* tetragonal GaAl$_2$P$_3$ (space group I$\bar{4}$m2), +1.6% uniaxial strain along [001]: PET-OMat-S (machine-learned potential) mean phonon thermal conductivity κ$_{ph}$ at a temperature of 300 K 39.69 W/(m·K), κ$_L$ (⊥ c, 300 K) 44.73 W/(m·K), direction-averaged lattice contribution to the thermal conductivity at room temperature with every element isotopically pure 40.55 W/(m·K)
* wurtzite zinc sulfide: PET-OMat-S (machine-learned potential) mean phonon thermal conductivity κ$_{ph}$ at a temperature of 300 K 32.48 W/(m·K), κ$_L$ (⊥ c, 300 K) 32.55 W/(m·K), lattice thermal conductivity in the c direction at room temperature 32.36 W/(m·K), direction-averaged lattice contribution to the thermal conductivity at room temperature with every element isotopically pure 35.84 W/(m·K); vs lab value: ZnS (F-43m): thermal conductivity = 27 W/(m K) (300 K); ZnS (cubic, F-43m): thermal conductivity = 0.27 W/(cm K) (300 K); ZnS (wurtzite, P63mc): thermal conductivity = 27 W/(m K) (in the basal plane)
* rock-salt CaTe (space group Fm-3m), at 8 GPa: PET-MAD-S 1.6 (machine-learned potential) mean phonon thermal conductivity κ$_{ph}$ at a temperature of 300 K 29.43 W/(m·K), direction-averaged lattice contribution to the thermal conductivity at room temperature with every element isotopically pure 31.91 W/(m·K)
* tetragonal InAlP$_2$ (space group P$\bar{4}$m2): PET-OMAD-S (machine-learned potential) mean phonon thermal conductivity κ$_{ph}$ at a temperature of 300 K 23.32 W/(m·K), κ$_L$ (⊥ c, 300 K) 27.37 W/(m·K), lattice thermal conductivity in the c direction at room temperature 15.23 W/(m·K), direction-averaged lattice contribution to the thermal conductivity at room temperature with every element isotopically pure 23.38 W/(m·K)
* Al2SbP (space group P-4m2): DFT-PBEsol mean phonon thermal conductivity κ$_{ph}$ at a temperature of 300 K 31.71 W/(m·K), κ$_L$ (⊥ c, 300 K) 35.45 W/(m·K), direction-averaged lattice contribution to the thermal conductivity at room temperature with every element isotopically pure 32.44 W/(m·K)
* zinc-blende indium phosphide (space group F$\bar{4}$3m), +0.75% uniaxial strain along [001]: PET-MAD-S 1.6 (machine-learned potential) mean phonon thermal conductivity κ$_{ph}$ at a temperature of 300 K 72.80 W/(m·K), κ$_L$ (⊥ c, 300 K) 71.69 W/(m·K), lattice thermal conductivity in the c direction at room temperature 75.00 W/(m·K), direction-averaged lattice contribution to the thermal conductivity at room temperature with every element isotopically pure 73.50 W/(m·K); vs lab value: InP (F-43m): thermal conductivity = 0.68 W/(cm K) (300 K, n-type); unstrained InP (cubic, F-43m): thermal conductivity = 68 W/(m K) (300 K)
* rock-salt strontium sulfide (space group Fm$\bar{3}$m): PET-MAD-S 1.6 (machine-learned potential) mean phonon thermal conductivity κ$_{ph}$ at a temperature of 300 K 14.29 W/(m·K), direction-averaged lattice contribution to the thermal conductivity at room temperature with every element isotopically pure 14.39 W/(m·K)
* YNiSb (space group F-43m), +1.2% biaxial strain in the (001) plane: PET-OMAD-S (machine-learned potential) mean phonon thermal conductivity κ$_{ph}$ at a temperature of 300 K 7.261 W/(m·K), κ$_L$ (⊥ c, 300 K) 7.036 W/(m·K), lattice thermal conductivity in the c direction at room temperature 7.709 W/(m·K), direction-averaged lattice contribution to the thermal conductivity at room temperature with every element isotopically pure 7.415 W/(m·K); vs lab value: unstrained YNiSb (F-43m): thermal conductivity = 2.3 W/(m K) (300 K, lattice part)
* sphalerite-type cadmium telluride: DFT-PBEsol mean phonon thermal conductivity κ$_{ph}$ at a temperature of 300 K 6.459 W/(m·K), direction-averaged lattice contribution to the thermal conductivity at room temperature with every element isotopically pure 6.621 W/(m·K); vs lab value: thermal conductivity = 7.5 W/(m K) (300 K)
* zinc-blende aluminum phosphide: PET-OMAD-S+D3(BJ) (machine-learned potential) mean phonon thermal conductivity κ$_{ph}$ at a temperature of 300 K 89.00 W/(m·K), direction-averaged lattice contribution to the thermal conductivity at room temperature with every element isotopically pure 89.00 W/(m·K); vs lab value: thermal conductivity = 92 W/(m K) (cubic)
* zinc-blende boron phosphide (space group F$\bar{4}$3m): DFT-PBEsol mean phonon thermal conductivity κ$_{ph}$ at a temperature of 300 K 516.0 W/(m·K), direction-averaged lattice contribution to the thermal conductivity at room temperature with every element isotopically pure 577.2 W/(m·K); vs lab value: thermal conductivity = 500 W/(m K) (cubic, 298 K)
* InGaAl2N4 (space group I-4, #82): PET-MAD-S 1.6 (machine-learned potential) mean phonon thermal conductivity κ$_{ph}$ at a temperature of 300 K 57.91 W/(m·K), κ$_L$ (⊥ c, 300 K) 60.53 W/(m·K), lattice thermal conductivity in the c direction at room temperature 52.67 W/(m·K), direction-averaged lattice contribution to the thermal conductivity at room temperature with every element isotopically pure 59.23 W/(m·K)
* KTaO3 (space group Pm-3m), at 10 GPa: DFT-PBEsol (remark: doubtful) mean phonon thermal conductivity κ$_{ph}$ at a temperature of 300 K 19.30 W/(m·K), direction-averaged lattice contribution to the thermal conductivity at room temperature with every element isotopically pure 19.41 W/(m·K); vs lab value: KTaO3 (Pm-3m) at ambient pressure: thermal conductivity = 13.1 W/(m K) (300 K)
* tetragonal KLiSe (space group P4/nmm), +1.5% biaxial strain in the (110) plane: PET-MAD-S 1.6 (machine-learned potential) mean phonon thermal conductivity κ$_{ph}$ at a temperature of 300 K 3.225 W/(m·K), κ$_L$ (⊥ c, 300 K) 3.905 W/(m·K), lattice thermal conductivity in the c direction at room temperature 1.864 W/(m·K), direction-averaged lattice contribution to the thermal conductivity at room temperature with every element isotopically pure 3.343 W/(m·K)
* half-Heusler lithium magnesium nitride: PET-OMat-S (machine-learned potential) mean phonon thermal conductivity κ$_{ph}$ at a temperature of 300 K 19.45 W/(m·K), direction-averaged lattice contribution to the thermal conductivity at room temperature with every element isotopically pure 20.23 W/(m·K)
* trigonal InAlSb$_2$ (space group P3m1): PET-OMAD-S (machine-learned potential) mean phonon thermal conductivity κ$_{ph}$ at a temperature of 300 K 10.58 W/(m·K), κ$_L$ (⊥ c, 300 K) 11.43 W/(m·K), lattice thermal conductivity in the c direction at room temperature 8.883 W/(m·K), direction-averaged lattice contribution to the thermal conductivity at room temperature with every element isotopically pure 10.65 W/(m·K)
* rutile tin dioxide: PET-MAD-S 1.6 (machine-learned potential) mean phonon thermal conductivity κ$_{ph}$ at a temperature of 300 K 43.28 W/(m·K), κ$_L$ (⊥ c, 300 K) 36.08 W/(m·K), lattice thermal conductivity in the c direction at room temperature 57.69 W/(m·K), direction-averaged lattice contribution to the thermal conductivity at room temperature with every element isotopically pure 45.91 W/(m·K); vs lab value: thermal conductivity = 0.302 W/(cm K) (ceramic, 310.5 K, 98 wt% SnO2, bulk density 6.56 g/cm3), thermal conductivity = 55 W/(m K) (rutile, in the basal plane), thermal conductivity = 98 W/(m K) (along c, 300 K)
* tetragonal MgCdS$_2$ (space group P$\bar{4}$m2), +3% biaxial strain in the (001) plane: PET-OMAD-S (machine-learned potential) mean phonon thermal conductivity κ$_{ph}$ at a temperature of 300 K 10.69 W/(m·K), κ$_L$ (⊥ c, 300 K) 12.01 W/(m·K), lattice thermal conductivity in the c direction at room temperature 8.025 W/(m·K), direction-averaged lattice contribution to the thermal conductivity at room temperature with every element isotopically pure 11.02 W/(m·K)
* fluorite cadmium fluoride, -3% uniaxial strain along [001]: DFT-PBEsol (remark: doubtful) mean phonon thermal conductivity κ$_{ph}$ at a temperature of 300 K 4.217 W/(m·K), κ$_L$ (⊥ c, 300 K) 4.185 W/(m·K), lattice thermal conductivity in the c direction at room temperature 4.282 W/(m·K), direction-averaged lattice contribution to the thermal conductivity at room temperature with every element isotopically pure 4.229 W/(m·K); vs lab value: unstrained CdF2 (Fm-3m): thermal conductivity = 4.3 W/(m K) (300 K), thermal conductivity = 4.4 W/(m K) (300 K, steady-state longitudinal heat flow)
* AlPO4 (space group I-4), at 8 GPa: PET-MAD-S 1.6 (machine-learned potential) mean phonon thermal conductivity κ$_{ph}$ at a temperature of 300 K 14.01 W/(m·K), κ$_L$ (⊥ c, 300 K) 13.65 W/(m·K), lattice thermal conductivity in the c direction at room temperature 14.71 W/(m·K), direction-averaged lattice contribution to the thermal conductivity at room temperature with every element isotopically pure 14.02 W/(m·K)
* trigonal Pb$_2$SnSTe$_2$ (space group P$\bar{3}$m1): DFT-PBEsol mean phonon thermal conductivity κ$_{ph}$ at a temperature of 300 K 1.281 W/(m·K), κ$_L$ (⊥ c, 300 K) 1.259 W/(m·K), lattice thermal conductivity in the c direction at room temperature 1.323 W/(m·K), direction-averaged lattice contribution to the thermal conductivity at room temperature with every element isotopically pure 1.283 W/(m·K), lowest optical-branch frequency at the BZ center (negative for an imaginary mode) 38.04 1/cm
* B2PSb (space group P-4m2), at 4 GPa: PET-OMat-S (machine-learned potential) mean phonon thermal conductivity κ$_{ph}$ at a temperature of 300 K 215.9 W/(m·K), κ$_L$ (⊥ c, 300 K) 240.4 W/(m·K), lattice thermal conductivity in the c direction at room temperature 166.9 W/(m·K), direction-averaged lattice contribution to the thermal conductivity at room temperature with every element isotopically pure 279.5 W/(m·K)
* moissanite-6H (silicon carbide), started as P63mc: DFT-PBEsol (remark: doubtful: the k-mesh, or the interpolation on it, may be too coarse) mean phonon thermal conductivity κ$_{ph}$ at a temperature of 300 K 363.0 W/(m·K), lattice thermal conductivity in the c direction at room temperature 265.2 W/(m·K), direction-averaged lattice contribution to the thermal conductivity at room temperature with every element isotopically pure 408.8 W/(m·K); vs lab value: thermal conductivity = 4.9 W/(cm K) (6H, 300 K), thermal conductivity = 273 W/(m K) (6H, single crystal, along c, 300 K, semi-insulating)
* zinc-blende beryllium selenide: PET-OMat-S (machine-learned potential) mean phonon thermal conductivity κ$_{ph}$ at a temperature of 300 K 108.3 W/(m·K), direction-averaged lattice contribution to the thermal conductivity at room temperature with every element isotopically pure 265.7 W/(m·K)
* α-quartz SiO2 (space group P3121), +1.2% uniaxial strain along [0001]: PET-MAD-S 1.6 (machine-learned potential) mean phonon thermal conductivity κ$_{ph}$ at a temperature of 300 K 6.099 W/(m·K), κ$_L$ (⊥ c, 300 K) 4.688 W/(m·K), lattice thermal conductivity in the c direction at room temperature 8.921 W/(m·K), direction-averaged lattice contribution to the thermal conductivity at room temperature with every element isotopically pure 6.112 W/(m·K); vs lab value: unstrained SiO2 (quartz, P3121): thermal conductivity = 7.8 W/(m K) (polycrystalline average), thermal conductivity = 6.19 W/(m K) (in the basal plane, 323 K); unstrained SiO2 (α-quartz, P3121): thermal conductivity = 10.7 W/(m K) (single crystal, along c, 323 K)
* hexagonal yttrium oxysulfide (space group P$\bar{3}$m1): PET-OMat-S+D3(BJ) (machine-learned potential) mean phonon thermal conductivity κ$_{ph}$ at a temperature of 300 K 15.25 W/(m·K), κ$_L$ (⊥ c, 300 K) 17.17 W/(m·K), lattice thermal conductivity in the c direction at room temperature 11.39 W/(m·K), direction-averaged lattice contribution to the thermal conductivity at room temperature with every element isotopically pure 15.30 W/(m·K)
* tetragonal LiZnPS$_4$ (lithium zinc thiophosphate) (space group I$\bar{4}$), at 4.5 GPa: PET-MAD-S 1.6+D3(BJ) (machine-learned potential) mean phonon thermal conductivity κ$_{ph}$ at a temperature of 300 K 5.076 W/(m·K), κ$_L$ (⊥ c, 300 K) 4.542 W/(m·K), lattice thermal conductivity in the c direction at room temperature 6.146 W/(m·K), direction-averaged lattice contribution to the thermal conductivity at room temperature with every element isotopically pure 5.135 W/(m·K)
* tetragonal BeO (beryllium oxide) (space group P4$_2$/mnm): PET-OMAD-S (machine-learned potential) mean phonon thermal conductivity κ$_{ph}$ at a temperature of 300 K 181.6 W/(m·K), κ$_L$ (⊥ c, 300 K) 146.9 W/(m·K), lattice thermal conductivity in the c direction at room temperature 250.8 W/(m·K), direction-averaged lattice contribution to the thermal conductivity at room temperature with every element isotopically pure 183.0 W/(m·K); vs lab value: BeO (P63mc): thermal conductivity = 272 W/(m K) (ceramic, 300 K, 2% porosity); BeO (bromellite, P63mc): thermal conductivity = 370 W/(m K) (in the basal plane); BeO (wurtzite, P63mc): thermal conductivity = 250 W/(m K) (ceramic)
* zinc-blende aluminum arsenide: DFT-PBEsol mean phonon thermal conductivity κ$_{ph}$ at a temperature of 300 K 72.61 W/(m·K), direction-averaged lattice contribution to the thermal conductivity at room temperature with every element isotopically pure 72.61 W/(m·K); vs lab value: thermal conductivity = 84 W/(m K) (sphalerite, 300 K)
* cubic perovskite CsCaF3 (space group Pm-3m), at 4 GPa: PET-OMat-S (machine-learned potential) mean phonon thermal conductivity κ$_{ph}$ at a temperature of 300 K 2.997 W/(m·K), direction-averaged lattice contribution to the thermal conductivity at room temperature with every element isotopically pure 3.011 W/(m·K)
* hexagonal La2O3 (space group P-3m1): PET-MAD-S 1.6 (machine-learned potential) mean phonon thermal conductivity κ$_{ph}$ at a temperature of 300 K 3.240 W/(m·K), κ$_L$ (⊥ c, 300 K) 3.526 W/(m·K), lattice thermal conductivity in the c direction at room temperature 2.669 W/(m·K), direction-averaged lattice contribution to the thermal conductivity at room temperature with every element isotopically pure 3.242 W/(m·K)
* delafossite ScCuO2 (space group R-3m): DFT-PBEsol (remark: doubtful) mean phonon thermal conductivity κ$_{ph}$ at a temperature of 300 K 15.77 W/(m·K), lattice thermal conductivity in the c direction at room temperature 16.54 W/(m·K), direction-averaged lattice contribution to the thermal conductivity at room temperature with every element isotopically pure 15.96 W/(m·K)